Simulation summary

Q: What does HSE give for a neutral Pd-on-Bi antisite defect in Pd6CuBi (P4/mmm) (32-atom cell)?
A: The DOS within ~0.4 eV of EF is 0.657 states/eV per atom.

Q: What does r²SCAN+SOC give for the neutral H interstitial in Nb2CN (P3m1) (32-atom cell)?
A: The DOS within ~0.4 eV of EF is 0.350 states/eV per atom.

Q: What does r²SCAN+SOC give for Sn substituting for Si in Au4Si (C222_1) (1 in 6)?
A: The DOS within ~0.4 eV of EF is 0.167 states/eV per atom.

Q: What does SCAN+rVV10 give for Mo substituting for Ta in tantalum disilicide (TaSi2) (P3_212) (1 in 9)?
A: The DOS within ~0.4 eV of EF is 0.284 states/eV per atom.

Task: estimate the r²SCAN result for Sb substituting for Bi in PtBiSe (P2_13) (1 in 8).
Answer: DOS within ~0.4 eV of EF 0.409 states/eV per atom

Q: What does HSE give for a neutral Ag-on-Pd antisite defect in PdAg3 (Pmmn) (32-atom cell)?
A: The DOS within ~0.4 eV of EF is 0.222 states/eV per atom.

Q: What does r²SCAN+SOC give for the neutral Si vacancy (site 4 of 5) in SnSi5C2Ge4 (P1) (24-atom cell)?
A: The DOS within ~0.4 eV of EF is 0.129 states/eV per atom.

Task: estimate the BEEF-vdW result for Nb substituting for W in ScWF6 (Fm-3m) (1 in 4) (remark: doubtful: a missing or small moment may come from starting with too little spin, or none).
Answer: DOS within ~0.4 eV of EF 0.951 states/eV per atom

Q: What does rev-vdW-DF2 give for a neutral Au vacancy in Pd2AuAgSn4 (P-3m1) (32-atom cell)?
A: The DOS within ~0.4 eV of EF is 0.438 states/eV per atom.

Task: estimate the GGA-PBEsol result for the neutral C interstitial in PdNi3In6 (P3m1) (30-atom cell).
Answer: DOS within ~0.4 eV of EF 0.330 states/eV per atom

Q: What does r²SCAN+rVV10 give for Be substituting for Si in Fe5Si3 (P6_3/mcm) (1 in 12)?
A: The DOS within ~0.4 eV of EF is 0.664 states/eV per atom, the spin polarization near the Fermi level is -59.78 %, the total magnetic moment per cell is 39.08 μB and the largest on-site spin moment is 2.774 μB.

Q: What does r²SCAN+SOC give for La substituting for Sr in ordered Ba0.5Sr0.5Al2 (F-43m) (1 in 4)?
A: The DOS within ~0.4 eV of EF is 0.466 states/eV per atom.

Q: What does HSEsol give for Pd4Ge (Cmmm)?
A: The DOS within ~0.4 eV of EF is 0.309 states/eV per atom.

Q: What does GGA-PBEsol give for Fe8CoPt5Ni2 (C2/m) (middle pair)?
A: The DOS within ~0.4 eV of EF is 0.891 states/eV per atom, the spin polarization near the Fermi level is -24.18 %, the total magnetic moment per cell is 52.24 μB, the largest on-site spin moment is 2.780 μB and the energy change ΔE on forming the pair from isolated defects is -0.038 eV.

Task: estimate the r²SCAN+SOC result for Ta substituting for Pt in Pt2B (P6_3/mmc) (1 in 16).
Answer: DOS within ~0.4 eV of EF 0.467 states/eV per atom

Q: What does HSE give for Ta substituting for Zr in YZr2Zn9 (C2/m) (1 in 6)?
A: The DOS within ~0.4 eV of EF is 0.503 states/eV per atom.

Task: estimate the HISS result for a neutral In interstitial in Mg9In2Sn (P4/mmm) (24-atom cell).
Answer: DOS within ~0.4 eV of EF 0.325 states/eV per atom

Q: What does r²SCAN give for Li substituting for Ag in AgCu7 (Cmmm) (1 in 4)?
A: The DOS within ~0.4 eV of EF is 0.281 states/eV per atom.

Q: What does GGA-PBEsol give for iron(II,III) sulfide (Fe3S4) (P6_3/m)?
A: The DOS within ~0.4 eV of EF is 0.895 states/eV per atom, the spin polarization near the Fermi level is -31.60 % and the largest on-site spin moment is 1.204 μB.
Measurements on Fe3S4 (Fd-3m) find an ordered moment of 3.25 μB (for Fe, on the octahedral site, the larger of the two, at 10 K, by neutron powder diffraction).

Q: What does vdW-DF-cx give for Ba2ZnSi3 (Fmmm)?
A: The DOS within ~0.4 eV of EF is 0.424 states/eV per atom.

Q: What does OFR2 give for Zn substituting for Pt (site 3 of 4) in MoPt9In2 (P4/mmm) (1 in 18)?
A: The DOS within ~0.4 eV of EF is 0.588 states/eV per atom.

Q: What does GGA-PBEsol give for Ca2Pd4ZnGe3 (P-4m2)?
A: The DOS within ~0.4 eV of EF is 0.525 states/eV per atom.

Task: estimate the LDA (VWN) result for Sr2Au4Ga3Al (P-4m2).
Answer: DOS within ~0.4 eV of EF 0.449 states/eV per atom

Q: What does HSE give for Hf4NiSn (P4/mcc)?
A: The DOS within ~0.4 eV of EF is 0.751 states/eV per atom.

Task: estimate the HSE03 result for Be substituting for Co in L12 TaCo3 (16.7% Be).
Answer: DOS within ~0.4 eV of EF 0.305 states/eV per atom

Task: estimate the r²SCAN result for Zr5Sn3S (P6_3/mcm).
Answer: DOS within ~0.4 eV of EF 0.465 states/eV per atom

Q: What does r²SCAN give for Hg substituting for In (next to 11 Ag and 1 In) in Ag13In3 (Amm2) (1 in 6) (remark: doubtful)?
A: The DOS within ~0.4 eV of EF is 0.251 states/eV per atom.

Q: What does GGA-PBEsol give for Pd3B (Pnma)?
A: The DOS within ~0.4 eV of EF is 0.388 states/eV per atom.

Q: What does r²SCAN+SOC give for As substituting for Si (site 2 of 2) in Ti10Ge3Si3 (Amm2) (1 in 6)?
A: The DOS within ~0.4 eV of EF is 0.673 states/eV per atom.

Task: estimate the vdW-DF2 result for a neutral Ni-on-Sc antisite defect in ScNi2P2 (I4/mmm) (25-atom cell).
Answer: DOS within ~0.4 eV of EF 0.450 states/eV per atom

Task: estimate the GGA-PBEsol result for pyrite iridium oxide.
Answer: DOS within ~0.4 eV of EF 0.608 states/eV per atom

Q: What does GGA-PBEsol give for Ba6PtAu2P (R3)?
A: The DOS within ~0.4 eV of EF is 0.766 states/eV per atom.